## TiNb3Al6Pt6 (Pmm2)
r2SCAN+D3(BJ) results
volume per atom: 15.3 Å^3/atom

## ScInSnF$_{6}$ (P3)
vdW-DF-C09 results
volume per atom: 15.7 Å^3/atom

## La$_{2}$Ni$_{3}$Si$_{2}$ (C2/m)
DFT-r2SCAN results
volume per atom: 17.8 Å^3/atom
measured: La2Ni3Si2 (P21/c): volume 18.65 Å³/atom (293 K, diffraction)

## Hf$_{6}$CN$_{5}$ (C2/m)
MACE-MPA-0 (machine-learned potential) results
volume per atom: 11.7 Å^3/atom

## Ba$_{6}$Al$_{3}$GaGe$_{2}$Si$_{2}$ (P1)
DFT-r2SCAN results
volume per atom: 31.6 Å^3/atom

## Sn$_{6}$B$_{3}$O$_{9}$Br$_{2}$Cl (R3)
SevenNet-0 (machine-learned potential) results
volume per atom: 19.8 Å^3/atom

## TlHgInBrCl$_{5}$ (P1)
SevenNet-l3i5 (machine-learned potential) results
volume per atom: 33.3 Å^3/atom

## Hf2CoN2 (Fmmm)
PET-OMat-S (machine-learned potential) results
volume per atom: 11.7 Å^3/atom

## Ta6Mo5Co (Immm)
r2SCAN+rVV10 results
volume per atom: 16.1 Å^3/atom

## NiCu$_{2}$Zn$_{3}$ (P$\bar{3}$m1)
r2SCAN+rVV10 results
volume per atom: 12.0 Å^3/atom

## ZrSe$_{2}$ (Fd$\bar{3}$m)
DFT-r2SCAN results
volume per atom: 26.7 Å^3/atom

## Mn$_{5}$Rh (P$\bar{6}$2m)
DFT-PBEsol results
volume per atom: 10.9 Å^3/atom

## CrMn$_{2}$Ga (P4/mmm)
SevenNet-0 (machine-learned potential) results
remark: doubtful: it relaxed to a cell whose proportions differ from the given one's by over 8%
volume per atom: 12.3 Å^3/atom

## SrV$_{3}$O$_{8}$ (C2/m)
PET-OMat-S (machine-learned potential) results
volume per atom: 15.0 Å^3/atom

## Ag$_{2}$Ga$_{2}$TeSe$_{3}$ (Fmm2)
PET-MAD-S 1.6 (machine-learned potential) results
volume per atom: 26.1 Å^3/atom

## MnCoFe$_{2}$Pt$_{4}$Pd$_{2}$Ni$_{2}$ (Pm)
MACE-MPA-0 (machine-learned potential) results
volume per atom: 13.9 Å^3/atom

## Y$_{3}$Au$_{3}$Ag$_{3}$In$_{2}$Ga (Imm2)
SOGGA results
volume per atom: 19.6 Å^3/atom

## Sr2AlGeP (P21/m)
DFT-PBEsol results
volume per atom: 27.7 Å^3/atom

## Y$_{4}$BiTe$_{2}$S (Imma)
DFT-r2SCAN results
volume per atom: 28.1 Å^3/atom

## Cu$_{4}$Zr$_{2}$Te$_{5}$S (Cm)
DFT-PBEsol results
volume per atom: 23.3 Å^3/atom

## CaCuAl (Pnma)
r2SCAN+D3(BJ)-ATM results
volume per atom: 19.4 Å^3/atom

## KCN5O2 (Cc)
DFT-PBEsol results
volume per atom: 14.0 Å^3/atom

## Cs$_{4}$MgP$_{2}$ (R$\bar{3}$m)
DFT-HSE06 results
volume per atom: 46.2 Å^3/atom

## Ba$_{2}$SI$_{2}$ (C2/m)
HSE06+D3 results
volume per atom: 43.2 Å^3/atom

## IrPt$_{2}$AgO$_{6}$ (R3)
optB86b-vdW results
volume per atom: 11.9 Å^3/atom

## InGa$_{3}$Al$_{2}$P$_{6}$ (C2)
r2SCAN+D3(BJ)-ATM results
volume per atom: 21.0 Å^3/atom

## Rb2NaLiCu2As2 (Pm)
DFT-PBEsol results
volume per atom: 26.3 Å^3/atom

## Cs$_{2}$PdS$_{2}$ (Cmc2$_{1}$)
PET-OMAD-S (machine-learned potential) results
volume per atom: 28.9 Å^3/atom

## BeZn$_{3}$SeS$_{3}$ (R3m)
DFT-HSE06 results
volume per atom: 19.2 Å^3/atom

## FeMn$_{2}$CoNi$_{8}$ (P$\bar{3}$1m)
DFT-PBEsol results
volume per atom: 10.6 Å^3/atom

## YScFe$_{2}$CGe$_{2}$ (Cm)
DFT-r2SCAN results
volume per atom: 15.1 Å^3/atom

## ScNbFeSi$_{2}$ (C2/m)
DFT-r2SCAN results
volume per atom: 15.1 Å^3/atom